| compound | symmetry | case | experiment | theory | cell volume per atom [A^3/atom] |
|---|---|---|---|---|---|
| hcp Ag | - | hcp (A3) input geometry | volume = 17.81 Å³/atom (diffraction) | PBE | 18.0 |
| Li3AuO | Pm-3m | - | - | PBEsol | 11.9 |